Relaxed structures from a DFT study of interstitial Fe in InSe (R3m)

They can include metastable forms and reference structures, such as a clean host or a free molecule. Learned potentials proposed many of the starting structures, and made any amorphous part.

A periodic cell (FeIn24Se24, charge -3, net moment 1 μB), relaxed in HSE06:
49
Lattice="-8.0384 2.3205 -8.4174 -2.0096 -8.1217 -8.4174 -10.048 1.1602 8.4174" pbc="T T T"
Se -10.053 -3.579 -12.816
Se -6.025 -5.798 -9.786
Se -12.095 -2.42 -9.812
Se -7.994 -2.4 -9.809
Se -9.965 -5.83 -9.611
In -4.007 -4.766 -8.476
In -12.033 -4.659 -8.469
In -10.046 -1.17 -8.52
In -6.098 -1.171 -8.48
In -16.131 -4.7 -8.402
In -7.943 -4.632 -8.439
Fe -10.055 1.1 -7.208
In -4.018 -4.79 -5.694
In -7.987 -4.668 -5.677
In -12.039 -4.632 -5.696
In -13.98 -1.183 -5.718
In -6.136 -1.174 -5.697
In -16.15 -4.666 -5.632
In -18.096 -1.288 -5.634
In -11.675 2.047 -5.457
In -10.07 -0.763 -5.444
In -8.444 2.032 -5.428
Se -10.034 -5.853 -4.48
Se -14.062 -5.822 -4.453
Se -4.089 -2.407 -4.49
Se -6.032 -5.904 -4.438
Se -12.022 -2.354 -4.418
Se -8.103 -2.362 -4.434
Se -16.012 -2.333 -4.415
Se -14.022 1.109 -4.448
Se -6.075 1.114 -4.402
Se -10.068 1.123 -3.403
Se -2.034 -1.21 -1.612
Se -12.016 -4.65 -1.35
Se -6.097 -1.24 -1.408
Se -16.038 2.271 -1.359
Se -8.042 -4.708 -1.243
Se -14.068 -1.213 -1.222
Se -10.077 -1.245 -1.182
Se -12.085 2.276 -1.187
In -5.969 -3.505 -0.083
In -8.001 -0.081 -0.051
In -4.003 -0.084 -0.099
In -0.066 -0.084 -0.093
In -10.058 -3.579 0.018
In -12.084 -0.057 0.031
In -7.979 -0.076 2.721
In -12.079 -0.067 2.802
Se -10.016 -1.233 3.971

A periodic cell (FeIn24Se24, charge +3, net moment 5 μB), relaxed in HSE06:
49
Lattice="-8.0384 2.3205 -8.4174 -2.0096 -8.1217 -8.4174 -10.048 1.1602 8.4174" pbc="T T T"
In -10.033 -5.8 -13.935
Se -10.05 -3.47 -12.714
Se -10.032 -5.802 -9.711
Se -6.023 -5.827 -9.692
Se -12.045 -2.319 -9.678
Se -8.053 -2.33 -9.686
In -16.062 -4.662 -8.464
In -12.06 -4.67 -8.484
In -8.028 -4.654 -8.447
In -14.061 -1.178 -8.421
In -19.915 -4.547 -8.297
In -10.049 -1.37 -8.286
In -16.165 -4.66 -5.66
In -11.964 -4.651 -5.684
In -3.977 -4.736 -5.671
In -18.135 -1.235 -5.658
In -6.079 -1.101 -5.659
In -7.997 -4.627 -5.643
In -14.073 -1.174 -5.628
In -10.052 -1.235 -5.511
In -12.101 2.334 -5.519
Se -14.057 -5.95 -4.58
Se -3.894 -2.266 -4.597
Se -10.004 -5.798 -4.374
Se -16.096 -2.348 -4.404
Se -10.063 1.131 -4.366
Se -6.002 -5.755 -4.346
Se -12.112 -2.393 -4.345
Se -7.97 -2.343 -4.333
Se -14.133 1.134 -4.348
Se -6.015 1.133 -4.297
Fe -2.022 -1.162 -3.231
Se -14.182 -1.229 -1.394
Se -9.954 -1.226 -1.421
Se -12.06 2.41 -1.417
Se -12.052 -4.673 -1.294
Se -16.081 2.323 -1.284
Se -8.034 -4.646 -1.245
Se -6.02 -1.176 -1.248
Se -1.998 -1.171 -0.809
In -12.063 -0.02 -0.509
In -14.053 -3.501 -0.051
In -8.061 0 -0.056
In -10.06 -3.476 -0.046
In -16.089 0.002 -0.041
In -4.191 0.088 0.123
In -12.041 -0.013 2.227
In -8.007 0.052 2.749
Se -10.17 -1.101 3.864

A periodic cell (FeIn24Se24, charge +4, net moment 4 μB), relaxed in HSE06 with forces of up to 0.20 eV/Å left:
49
Lattice="-8.0384 2.3205 -8.4174 -2.0096 -8.1217 -8.4174 -10.048 1.1602 8.4174" pbc="T T T"
In -10.033 -5.807 -14.081
Se -10.041 -3.479 -12.872
Se -6.037 -5.841 -9.758
Se -10.059 -5.801 -9.743
Se -8.073 -2.328 -9.747
Se -12.148 -2.257 -9.615
In -16.035 -4.668 -8.494
In -12.08 -4.685 -8.472
In -8.034 -4.656 -8.527
In -10.013 -1.137 -8.446
In -14.043 -1.149 -8.078
In -3.995 -4.693 -5.757
In -6.031 -1.114 -5.782
In -8.062 -4.684 -5.738
In -16.07 -4.628 -5.676
In -12.07 -4.641 -5.655
In -10.103 -1.146 -5.612
In -12.064 2.269 -5.615
In -14.069 -1.161 -5.313
Se -7.958 -2.371 -4.455
Se -14.08 -5.794 -4.395
Se -10.048 -5.806 -4.439
Se -6.025 -5.745 -4.421
Se -4.119 -2.389 -4.432
Se -6.015 1.14 -4.446
Se -10.022 1.163 -4.376
Se -16.148 -2.366 -4.327
Se -11.999 -2.382 -4.291
Se -14.087 1.235 -4.295
Fe -5.997 -3.375 -2.797
Se -12.011 -4.656 -1.323
Se -14.075 -1.179 -1.339
Se -1.987 -1.159 -1.278
Se -10.079 -1.131 -1.312
Se -12.047 2.276 -1.314
Se -16.053 2.36 -1.341
Se -7.885 -4.553 -1.242
Se -6.02 -1.264 -1.201
In -16.089 0.011 -0.157
In -12.022 -6.958 -0.057
In -14.064 -3.51 -0.135
In -10.044 -3.435 -0.082
In -8.092 0.013 -0.06
In -12.111 -0.029 -0.038
In -3.967 0.011 -0.026
In -10.027 -3.489 2.734
In -12.019 0.025 2.789
In -8.041 -0.009 2.758
Se -10.044 -1.185 4.008

A periodic cell (FeIn24Se24, net moment 4 μB), relaxed in HSE06 with forces of up to 0.18 eV/Å left:
49
Lattice="-8.0384 2.3205 -8.4174 -2.0096 -8.1217 -8.4174 -10.048 1.1602 8.4174" pbc="T T T"
In -10.073 -5.825 -14.077
Se -10.1 -3.493 -12.822
Se -6.016 -6.074 -9.685
Se -10.054 -5.841 -9.711
Se -8.02 -2.442 -9.722
Se -12.123 -2.264 -9.637
In -7.952 -4.8 -8.503
In -4.114 -4.768 -8.464
In -12.05 -4.649 -8.462
In -9.983 -1.13 -8.544
In -16.049 -4.686 -8.427
In -14.022 -1.102 -8.172
In -6 -1.095 -5.809
In -10.172 -0.99 -5.776
In -8.003 -4.696 -5.732
In -4.09 -4.691 -5.675
In -12.03 -4.616 -5.684
In -16.049 -4.636 -5.642
In -18.104 -1.176 -5.601
In -14.062 -1.081 -5.416
Se -8.053 -2.283 -4.631
Se -10.024 -5.798 -4.456
Se -4.041 -2.28 -4.476
Se -14.017 -5.785 -4.413
Se -11.983 -2.316 -4.399
Se -6.009 1.146 -4.439
Se -13.971 1.275 -4.355
Se -16.104 -2.354 -4.333
Se -9.986 1.128 -4.326
Se -6.068 -5.336 -4.056
Fe -6.391 -3.222 -2.865
Se -1.809 -1.232 -1.504
Se -6.149 -1.283 -1.375
Se -12.063 -4.669 -1.251
Se -14.07 -1.251 -1.312
Se -10.106 -1.202 -1.289
Se -16.027 2.344 -1.323
Se -12.046 2.303 -1.29
Se -8.019 -4.586 -1.123
In -16.071 -0.014 -0.155
In -10.12 -3.473 0.043
In -3.895 -0.438 0.029
In -12.108 -0.036 -0.044
In -8.118 -0.041 -0.04
In -18.073 3.43 -0.039
In -12.014 0.031 2.745
In -7.954 -0.029 2.757
In -3.845 0.299 2.797
Se -10.012 -1.145 3.994

A periodic cell (FeIn24Se24, charge -1, net moment 3 μB), relaxed in HSE06 with forces of up to 0.14 eV/Å left:
49
Lattice="-8.0384 2.3205 -8.4174 -2.0096 -8.1217 -8.4174 -10.048 1.1602 8.4174" pbc="T T T"
Se -10.056 -3.574 -12.848
Se -12.162 -2.426 -9.852
Se -7.931 -2.418 -9.854
Se -9.997 -5.815 -9.653
Se -6.023 -5.822 -9.714
In -12.063 -4.662 -8.484
In -10.048 -1.519 -8.456
In -14.051 -1.238 -8.471
In -6.052 -1.22 -8.475
In -16.081 -4.667 -8.392
In -4.009 -4.697 -8.437
In -8.002 -4.621 -8.434
Fe -10.056 1.008 -7.388
In -4.023 -4.72 -5.658
In -12.021 -4.63 -5.705
In -8.023 -4.644 -5.675
In -14.033 -1.215 -5.685
In -6.065 -1.21 -5.691
In -16.117 -4.675 -5.628
In -18.089 -1.252 -5.637
In -11.769 2.07 -5.484
In -8.351 2.069 -5.465
In -10.057 -0.825 -5.434
Se -6.037 -5.907 -4.475
Se -14.044 -5.816 -4.432
Se -10.032 -5.835 -4.443
Se -16.044 -2.354 -4.391
Se -4.037 -2.373 -4.44
Se -12.018 -2.335 -4.415
Se -8.073 -2.327 -4.426
Se -14.032 1.106 -4.45
Se -6.079 1.099 -4.434
Se -10.06 1.238 -3.576
Se -2.024 -1.345 -1.428
Se -12.038 -4.654 -1.311
Se -8.066 -4.69 -1.271
Se -14.053 -1.212 -1.274
Se -6.074 -1.221 -1.294
Se -16.05 2.29 -1.274
Se -10.057 -1.214 -1.24
Se -12.101 2.269 -1.234
In -4.051 -0.04 -0.111
In -10.046 -3.529 0.009
In -12.072 -0.051 -0.001
In -8.049 -0.028 -0.023
In -8.008 -0.048 2.747
In -12.052 -0.037 2.773
Se -10.029 -1.22 3.995
In -10.053 1.131 8.305

A periodic cell (FeIn24Se24, charge +2, net moment 4 μB), relaxed in DD-RSH-CAM with forces of up to 0.15 eV/Å left:
49
Lattice="-8.0384 2.3205 -8.4174 -2.0096 -8.1217 -8.4174 -10.048 1.1602 8.4174" pbc="T T T"
In -10.027 -5.8 -14.07
Se -10.064 -3.467 -12.835
Se -6.043 -5.857 -9.777
Se -10.086 -5.821 -9.778
Se -8.088 -2.319 -9.777
Se -12.155 -2.251 -9.578
In -8.056 -4.661 -8.567
In -16.053 -4.681 -8.467
In -12.078 -4.693 -8.464
In -10.004 -1.127 -8.44
In -14.06 -1.16 -8.039
In -8.067 -4.679 -5.789
In -3.978 -4.693 -5.797
In -6.032 -1.101 -5.815
In -16.075 -4.639 -5.653
In -12.05 -4.642 -5.653
In -10.092 -1.134 -5.618
In -12.052 2.266 -5.616
In -14.073 -1.168 -5.279
Se -6.02 -5.732 -4.463
Se -7.95 -2.368 -4.486
Se -4.106 -2.379 -4.485
Se -14.063 -5.8 -4.388
Se -10.016 -5.786 -4.423
Se -6.014 1.12 -4.416
Se -10.02 1.167 -4.358
Se -16.159 -2.375 -4.295
Se -11.974 -2.38 -4.283
Se -14.074 1.251 -4.286
Fe -5.99 -3.41 -2.822
Se -14.076 -1.175 -1.36
Se -16.064 2.379 -1.356
Se -12 -4.666 -1.346
Se -10.072 -1.151 -1.318
Se -1.993 -1.156 -1.293
Se -12.058 2.291 -1.316
Se -7.897 -4.563 -1.202
Se -6.021 -1.273 -1.151
In -14.058 -3.52 -0.164
In -16.099 0.023 -0.18
In -12.106 -0.031 -0.051
In -12.028 -6.953 -0.036
In -10.064 -3.444 -0.049
In -8.102 0.014 -0.045
In -3.958 0.013 -0.016
In -10.041 -3.487 2.762
In -12.001 0.029 2.77
In -8.037 0.005 2.766
Se -10.041 -1.169 4.029

A periodic cell (FeIn24Se24, net moment 2 μB), relaxed in DD-RSH-CAM:
49
Lattice="-8.0384 2.3205 -8.4174 -2.0096 -8.1217 -8.4174 -10.048 1.1602 8.4174" pbc="T T T"
In -10.025 -5.794 -14.03
Se -9.941 -3.565 -12.64
Se -6.138 -5.903 -9.855
Se -8.112 -2.347 -9.763
Se -10.089 -5.827 -9.707
Se -12.097 -2.308 -9.716
In -4.251 -4.617 -8.56
In -6.087 -1.271 -8.55
In -8.036 -4.671 -8.498
In -10.087 -1.165 -8.455
In -2.049 -8.113 -8.416
In -16.125 -4.675 -8.416
In -12.044 -4.608 -8.432
In -7.945 -4.631 -5.707
In -10.044 -1.155 -5.659
In -14.042 -1.149 -5.651
In -3.839 -4.689 -5.596
In -16.071 -4.639 -5.618
In -12.001 -4.621 -5.638
In -18.099 -1.193 -5.598
In -6.027 -1.081 -5.623
Se -14.022 -5.789 -4.4
Se -9.975 -5.765 -4.405
Se -5.955 -5.794 -4.428
Se -16.03 -2.309 -4.378
Se -12.035 -2.309 -4.381
Se -8.018 -2.322 -4.437
Se -14.032 1.176 -4.398
Se -10.042 1.155 -4.395
Se -4.014 -2.292 -4.327
Se -6.012 1.197 -4.321
Se -13.97 -1.051 -1.477
Se -10.026 -1.183 -1.254
Se -6.059 -1.204 -1.299
Se -2.015 -1.173 -1.287
Se -12.054 2.38 -1.27
Se -8.125 -4.666 -1.241
Se -12.161 -4.632 -1.245
Se -16.126 2.3 -1.25
In -4.051 -0.035 -0.06
In -11.998 0.058 -0.093
In -10.15 -3.501 0.02
In -6.088 -3.511 -0.029
In -8.021 -0.007 -0.01
Fe -14.093 -1.205 1.257
In -3.995 0.011 2.744
In -12.029 -0.001 2.822
In -7.998 0.03 2.782
Se -10.014 -1.154 4.025

A periodic cell (FeIn24Se24, charge -1, net moment 1 μB), relaxed in DD-RSH-CAM with forces of up to 0.11 eV/Å left:
49
Lattice="-8.0384 2.3205 -8.4174 -2.0096 -8.1217 -8.4174 -10.048 1.1602 8.4174" pbc="T T T"
Se -10.045 -3.555 -12.795
Se -12.174 -2.471 -9.852
Se -6.028 -5.783 -9.796
Se -7.991 -2.401 -9.795
Se -9.992 -5.838 -9.653
In -10.122 -1.378 -8.616
In -12.07 -4.711 -8.47
In -16.117 -4.674 -8.397
In -7.984 -4.658 -8.435
In -6.097 -1.161 -8.439
Fe -9.997 1.058 -7.298
In -3.997 -4.75 -5.683
In -12.031 -4.669 -5.675
In -8.007 -4.681 -5.651
In -14.009 -1.204 -5.692
In -16.098 -4.683 -5.609
In -18.09 -1.269 -5.631
In -6.074 -1.192 -5.633
In -10.026 -0.894 -5.385
In -11.741 2.107 -5.437
In -8.297 2.069 -5.369
Se -10.028 -5.855 -4.427
Se -6.011 -5.88 -4.428
Se -14.037 -5.841 -4.404
Se -12.032 -2.374 -4.411
Se -8.047 -2.383 -4.368
Se -4.032 -2.402 -4.446
Se -16.024 -2.345 -4.402
Se -14.018 1.106 -4.442
Se -6.007 1.099 -4.341
Se -10.059 1.111 -3.536
Se -2.04 -1.276 -1.524
Se -12.035 -4.538 -1.439
Se -6.104 -1.254 -1.389
Se -8.066 -4.708 -1.289
Se -14.112 -1.174 -1.26
Se -16.064 2.298 -1.318
Se -10.074 -1.229 -1.214
Se -12.117 2.27 -1.231
In -12.068 -6.859 -0.206
In -4.089 -0.019 -0.172
In -14.064 -3.532 -0.071
In -6.031 -3.543 -0.078
In -10.053 -3.553 -0.001
In -12.099 -0.055 0.001
In -8.026 -0.066 -0.041
In -7.989 -0.06 2.747
In -12.049 -0.056 2.789
Se -10.011 -1.229 3.993

A periodic cell (FeIn24Se24, charge +4), relaxed in DD-RSH-CAM with forces of up to 0.22 eV/Å left:
49
Lattice="-8.0384 2.3205 -8.4174 -2.0096 -8.1217 -8.4174 -10.048 1.1602 8.4174" pbc="T T T"
In -10.036 -5.81 -13.913
Se -10.053 -3.475 -12.706
Se -10.03 -5.799 -9.731
Se -6.036 -5.809 -9.69
Se -12.041 -2.323 -9.676
Se -8.051 -2.327 -9.691
In -16.063 -4.663 -8.478
In -12.052 -4.675 -8.486
In -8.043 -4.646 -8.449
In -19.929 -4.548 -8.302
In -10.045 -1.356 -8.297
In -11.974 -4.666 -5.658
In -18.132 -1.261 -5.656
In -16.165 -4.668 -5.641
In -3.98 -4.725 -5.649
In -7.999 -4.63 -5.613
In -14.066 -1.181 -5.618
In -6.076 -1.113 -5.639
In -10.058 -1.231 -5.494
In -12.101 2.333 -5.499
Se -14.064 -5.954 -4.551
Se -3.887 -2.268 -4.576
Se -10.008 -5.806 -4.354
Se -16.088 -2.351 -4.396
Se -5.999 -5.762 -4.326
Se -12.113 -2.399 -4.331
Se -7.982 -2.341 -4.317
Se -14.135 1.122 -4.34
Se -10.07 1.13 -4.344
Se -6.016 1.121 -4.282
Fe -1.968 -1.18 -3.274
Se -14.191 -1.23 -1.411
Se -9.956 -1.218 -1.432
Se -12.054 2.423 -1.432
Se -12.048 -4.67 -1.303
Se -8.034 -4.649 -1.259
Se -6.015 -1.161 -1.251
Se -16.089 2.334 -1.291
Se -2.001 -1.162 -0.809
In -12.073 -0.01 -0.552
In -14.05 -3.498 -0.061
In -10.058 -3.474 -0.07
In -16.088 0.011 -0.054
In -8.061 0.01 -0.077
In -6.024 -3.492 -0.028
In -4.179 0.098 0.115
In -12.061 -0.002 2.21
In -7.993 0.054 2.753
Se -10.166 -1.117 3.827

A periodic cell (FeIn24Se24, charge +4, net moment 4 μB), relaxed in DD-RSH-CAM:
49
Lattice="-8.0384 2.3205 -8.4174 -2.0096 -8.1217 -8.4174 -10.048 1.1602 8.4174" pbc="T T T"
In -10.028 -5.802 -13.9
Se -10.047 -3.468 -12.702
Se -10.026 -5.792 -9.723
Se -6.033 -5.821 -9.692
Se -12.04 -2.309 -9.681
Se -8.059 -2.316 -9.691
In -16.064 -4.662 -8.486
In -12.055 -4.663 -8.495
In -8.03 -4.639 -8.455
In -19.909 -4.536 -8.29
In -10.049 -1.363 -8.28
In -16.153 -4.672 -5.653
In -11.978 -4.662 -5.668
In -3.983 -4.736 -5.652
In -18.131 -1.266 -5.669
In -8.001 -4.631 -5.621
In -14.076 -1.185 -5.614
In -6.081 -1.106 -5.649
In -10.053 -1.232 -5.481
In -12.11 2.33 -5.484
Se -14.055 -5.945 -4.57
Se -3.907 -2.279 -4.595
Se -10.01 -5.801 -4.364
Se -16.097 -2.361 -4.398
Se -6.004 -5.759 -4.327
Se -12.114 -2.402 -4.339
Se -7.971 -2.347 -4.32
Se -14.153 1.123 -4.344
Se -10.064 1.134 -4.345
Se -6.005 1.124 -4.285
Fe -1.983 -1.197 -3.204
Se -14.189 -1.234 -1.411
Se -9.96 -1.219 -1.433
Se -12.053 2.42 -1.433
Se -12.055 -4.672 -1.307
Se -8.024 -4.646 -1.268
Se -6.006 -1.167 -1.261
Se -16.091 2.332 -1.296
Se -2.007 -1.154 -0.752
In -12.075 -0.012 -0.541
In -14.056 -3.502 -0.061
In -10.056 -3.479 -0.081
In -16.088 0.01 -0.061
In -8.054 0.004 -0.09
In -6.023 -3.489 -0.025
In -4.197 0.1 0.134
In -12.062 -0.003 2.217
In -7.993 0.065 2.734
Se -10.143 -1.126 3.811

A periodic cell (FeIn24Se24, charge -2, net moment 2 μB), relaxed in DD-RSH-CAM with forces of up to 0.13 eV/Å left:
49
Lattice="-8.0384 2.3205 -8.4174 -2.0096 -8.1217 -8.4174 -10.048 1.1602 8.4174" pbc="T T T"
In -10.309 -6.032 -13.708
Se -10.051 -3.51 -12.767
Se -5.95 -5.849 -9.869
Se -12.184 -2.437 -9.925
Se -7.915 -2.37 -9.931
Se -9.988 -5.796 -9.64
In -12.125 -4.654 -8.55
In -7.89 -4.605 -8.568
In -6.116 -1.175 -8.491
In -16.136 -4.682 -8.384
In -10.064 -1.939 -8.2
Fe -9.97 1.078 -7.224
In -12.013 -4.588 -5.761
In -7.986 -4.6 -5.79
In -4.019 -4.757 -5.686
In -13.986 -1.171 -5.737
In -6.09 -1.164 -5.676
In -16.096 -4.685 -5.599
In -18.096 -1.246 -5.621
In -11.757 2.162 -5.428
In -10.016 -0.85 -5.311
Se -9.998 -5.804 -4.559
Se -4.032 -2.379 -4.494
Se -14.004 -5.815 -4.428
Se -6.059 -5.832 -4.445
Se -8.012 -2.378 -4.365
Se -16.007 -2.326 -4.439
Se -12.058 -2.348 -4.389
Se -14.025 1.12 -4.448
Se -5.998 1.095 -4.321
Se -10.094 1.198 -3.47
Se -12.027 -4.593 -1.422
Se -6.108 -1.258 -1.429
Se -16.096 2.322 -1.311
Se -12.178 2.255 -1.258
Se -8.085 -4.7 -1.248
Se -2.161 -1.552 -1.199
Se -14.089 -1.192 -1.248
Se -10.075 -1.232 -1.233
In -12.106 -6.901 -0.136
In -14.062 -3.565 -0.083
In -5.981 -3.544 -0.129
In -8.012 -0.055 -0.089
In -4.182 -0.004 -0.062
In -10.075 -3.545 0.008
In -12.088 -0.05 -0.009
In -7.968 -0.046 2.695
In -12.043 -0.022 2.771
Se -10.004 -1.187 3.969

A periodic cell (FeIn24Se24, charge -4, net moment 2 μB), relaxed in DD-RSH-CAM:
49
Lattice="-8.0384 2.3205 -8.4174 -2.0096 -8.1217 -8.4174 -10.048 1.1602 8.4174" pbc="T T T"
In -10.053 -5.87 -14.129
Se -10.039 -3.522 -12.938
Se -11.993 -2.642 -10.061
Se -8.223 -2.271 -9.814
Se -10.074 -5.819 -9.717
Se -5.979 -5.651 -9.641
In -12.141 -4.694 -8.491
In -8.115 -4.535 -8.521
In -6.135 -1.233 -8.469
In -10.334 -1.079 -8.537
In -16.036 -4.719 -8.421
In -13.208 -0.766 -8.017
In -12.13 2.105 -5.755
In -8.036 -4.662 -5.723
In -12.088 -4.616 -5.694
In -9.848 -1.333 -5.717
In -5.621 -1.148 -5.67
In -16.121 -4.615 -5.607
In -4.092 -4.633 -5.553
In -14.197 -1.308 -5.462
Se -6.097 -5.956 -4.479
Se -10.068 -5.828 -4.485
Se -10.06 1.083 -4.5
Se -14.068 -5.678 -4.361
Se -11.95 -2.342 -4.363
Se -6.072 1.178 -4.368
Se -7.729 -2.47 -4.341
Se -16.32 -2.328 -4.262
Se -14.108 1.126 -4.335
Se -4.201 -2.624 -3.902
Fe -6.051 -3.442 -2.283
Se -9.843 -1.338 -1.646
Se -1.974 -1.043 -1.405
Se -6.081 -0.906 -1.368
Se -12.107 2.315 -1.396
Se -8.05 -4.769 -1.297
Se -16.071 2.304 -1.293
Se -12.082 -4.571 -1.183
Se -13.948 -1.034 -1.179
In -12.036 -6.956 -0.072
In -9.917 -3.44 -0.112
In -3.991 0.063 -0.122
In -11.555 0.05 -0.019
In -8.207 -0.011 -0.042
In -14.043 -3.291 0.068
In -12.577 0.135 2.643
In -10.089 -3.377 2.693
In -8.148 -0.083 2.756
Se -10.283 -1.072 3.901

A periodic cell (FeIn24Se24, charge -3, net moment 1 μB), relaxed in DD-RSH-CAM with forces of up to 0.11 eV/Å left:
49
Lattice="-8.0384 2.3205 -8.4174 -2.0096 -8.1217 -8.4174 -10.048 1.1602 8.4174" pbc="T T T"
In -10.354 -5.961 -13.752
Se -10.071 -3.469 -12.718
Se -5.962 -5.739 -9.945
Se -7.958 -2.341 -9.886
Se -12.087 -2.375 -9.802
Se -9.962 -5.803 -9.638
In -4.024 -4.794 -8.492
In -12.035 -4.636 -8.498
In -7.876 -4.629 -8.544
In -16.113 -4.731 -8.426
In -9.968 -1.467 -8.349
Fe -10.048 1.18 -7.288
In -7.94 -4.679 -5.768
In -4.032 -4.758 -5.674
In -12.03 -4.631 -5.715
In -14.009 -1.173 -5.733
In -6.117 -1.154 -5.705
In -16.141 -4.691 -5.642
In -18.125 -1.258 -5.631
In -10.071 -0.894 -5.393
In -11.719 2.089 -5.344
Se -9.989 -5.845 -4.555
Se -14.042 -5.837 -4.451
Se -4.055 -2.371 -4.512
Se -16.037 -2.342 -4.458
Se -6.025 -5.857 -4.368
Se -12.094 -2.38 -4.381
Se -8.035 -2.393 -4.424
Se -14.054 1.088 -4.397
Se -6.043 1.103 -4.363
Se -9.965 1.038 -3.454
Se -6.173 -1.317 -1.544
Se -15.964 2.224 -1.455
Se -12.046 -4.746 -1.328
Se -8.064 -4.739 -1.254
Se -10.097 -1.315 -1.232
Se -14.05 -1.242 -1.241
Se -2.31 -1.18 -1.185
Se -12.06 2.262 -1.243
In -6.012 -3.493 -0.124
In -7.994 -0.105 -0.139
In -16.104 -0.023 -0.095
In -10.095 -3.631 0.012
In -12.052 -0.072 -0.027
In -17.853 3.377 0.042
In -4.578 0.258 0.138
In -7.931 -0.07 2.646
In -12.045 -0.048 2.75
Se -10.003 -1.192 3.947

A periodic cell (FeIn24Se24, charge -3, net moment 3 μB), relaxed in DD-RSH-CAM:
49
Lattice="-8.0384 2.3205 -8.4174 -2.0096 -8.1217 -8.4174 -10.048 1.1602 8.4174" pbc="T T T"
Se -10.04 -3.481 -12.699
Se -5.976 -5.755 -9.915
Se -12.13 -2.426 -9.861
Se -8.012 -2.305 -9.826
Se -9.986 -5.822 -9.647
In -7.906 -4.615 -8.563
In -12.064 -4.662 -8.498
In -16.185 -4.748 -8.431
In -19.719 -4.589 -8.413
In -10.118 -1.369 -8.421
Fe -9.907 1.276 -7.177
In -7.939 -4.696 -5.787
In -13.987 -1.18 -5.774
In -3.993 -4.807 -5.696
In -12.02 -4.626 -5.717
In -6.083 -1.155 -5.702
In -16.154 -4.694 -5.645
In -18.115 -1.273 -5.637
In -9.947 -0.865 -5.392
In -11.744 2.082 -5.312
In -8.346 2.065 -5.126
Se -9.981 -5.845 -4.558
Se -14.032 -5.832 -4.464
Se -4.03 -2.397 -4.542
Se -16.009 -2.342 -4.474
Se -12.031 -2.34 -4.457
Se -6.023 -5.846 -4.388
Se -7.991 -2.416 -4.411
Se -14.075 1.061 -4.419
Se -5.975 1.064 -4.285
Se -10.178 0.985 -3.374
Se -15.941 2.183 -1.561
Se -12.041 -4.634 -1.472
Se -6.162 -1.325 -1.532
Se -8.102 -4.755 -1.269
Se -10.09 -1.32 -1.218
Se -14.077 -1.242 -1.232
Se -12.104 2.265 -1.216
Se -2.222 -1.166 -1.134
In -6.041 -3.528 -0.161
In -14.044 -3.646 -0.103
In -8.01 -0.119 -0.131
In -16.112 0.019 -0.104
In -10.122 -3.638 0.001
In -12.068 -0.082 -0.03
In -4.657 0.261 0.217
In -7.944 -0.075 2.649
In -12.028 -0.046 2.745
Se -10.001 -1.201 3.945

A periodic cell (FeIn24Se24, charge +3, net moment 5 μB), relaxed in DD-RSH-CAM:
49
Lattice="-8.0384 2.3205 -8.4174 -2.0096 -8.1217 -8.4174 -10.048 1.1602 8.4174" pbc="T T T"
In -10.02 -5.794 -13.901
Se -10.044 -3.458 -12.698
Se -10.035 -5.791 -9.73
Se -6.027 -5.831 -9.701
Se -12.04 -2.311 -9.686
Se -8.066 -2.32 -9.704
In -16.064 -4.662 -8.484
In -12.064 -4.666 -8.492
In -8.029 -4.646 -8.461
In -14.061 -1.175 -8.43
In -19.896 -4.538 -8.279
In -10.05 -1.38 -8.273
In -16.156 -4.674 -5.659
In -3.984 -4.745 -5.66
In -11.97 -4.647 -5.672
In -18.127 -1.26 -5.67
In -6.078 -1.101 -5.66
In -7.995 -4.62 -5.637
In -14.076 -1.173 -5.618
In -10.05 -1.244 -5.484
In -12.114 2.338 -5.483
Se -14.049 -5.953 -4.579
Se -3.892 -2.276 -4.613
Se -10.003 -5.8 -4.374
Se -16.095 -2.362 -4.4
Se -10.061 1.131 -4.356
Se -6.007 -5.748 -4.323
Se -12.119 -2.392 -4.326
Se -7.96 -2.341 -4.316
Se -14.145 1.13 -4.324
Se -6.002 1.123 -4.281
Fe -2.001 -1.186 -3.182
Se -14.191 -1.231 -1.409
Se -9.953 -1.225 -1.439
Se -12.059 2.412 -1.438
Se -12.061 -4.682 -1.306
Se -8.03 -4.644 -1.266
Se -6.011 -1.176 -1.264
Se -16.091 2.328 -1.303
Se -2.009 -1.154 -0.727
In -12.068 -0.019 -0.536
In -14.057 -3.503 -0.058
In -10.062 -3.481 -0.075
In -16.097 0.007 -0.061
In -8.055 0.006 -0.086
In -4.218 0.103 0.146
In -12.052 -0.001 2.214
In -7.987 0.057 2.734
Se -10.158 -1.114 3.811

A periodic cell (FeIn24Se24, charge +4, net moment 4 μB), relaxed in DD-RSH-CAM with forces of up to 0.18 eV/Å left:
49
Lattice="-8.0384 2.3205 -8.4174 -2.0096 -8.1217 -8.4174 -10.048 1.1602 8.4174" pbc="T T T"
In -10.036 -5.809 -14.069
Se -10.057 -3.485 -12.849
Se -6.04 -5.854 -9.767
Se -10.072 -5.811 -9.761
Se -8.082 -2.313 -9.763
Se -12.141 -2.262 -9.588
In -8.044 -4.654 -8.561
In -16.036 -4.673 -8.484
In -12.075 -4.687 -8.471
In -10.014 -1.127 -8.451
In -14.044 -1.148 -8.06
In -8.074 -4.691 -5.758
In -3.987 -4.697 -5.769
In -6.032 -1.107 -5.794
In -16.071 -4.645 -5.654
In -12.064 -4.648 -5.637
In -10.098 -1.143 -5.611
In -12.063 2.271 -5.611
In -14.075 -1.168 -5.284
Se -7.962 -2.374 -4.487
Se -4.103 -2.38 -4.474
Se -14.074 -5.806 -4.379
Se -10.039 -5.802 -4.417
Se -6.028 -5.745 -4.448
Se -6.023 1.129 -4.43
Se -10.029 1.161 -4.368
Se -16.164 -2.377 -4.318
Se -11.987 -2.382 -4.283
Se -14.08 1.24 -4.285
Fe -5.997 -3.389 -2.817
Se -12.002 -4.65 -1.337
Se -14.06 -1.172 -1.343
Se -1.987 -1.159 -1.3
Se -10.069 -1.142 -1.323
Se -12.047 2.297 -1.326
Se -16.053 2.371 -1.346
Se -7.896 -4.563 -1.205
Se -6.019 -1.251 -1.167
In -14.063 -3.513 -0.158
In -16.087 0.016 -0.179
In -12.03 -6.952 -0.068
In -10.049 -3.435 -0.072
In -12.091 -0.015 -0.056
In -8.096 0.015 -0.058
In -3.955 0.007 -0.028
In -10.047 -3.482 2.759
In -12.006 0.028 2.782
In -8.041 -0.004 2.776
Se -10.046 -1.174 4.028
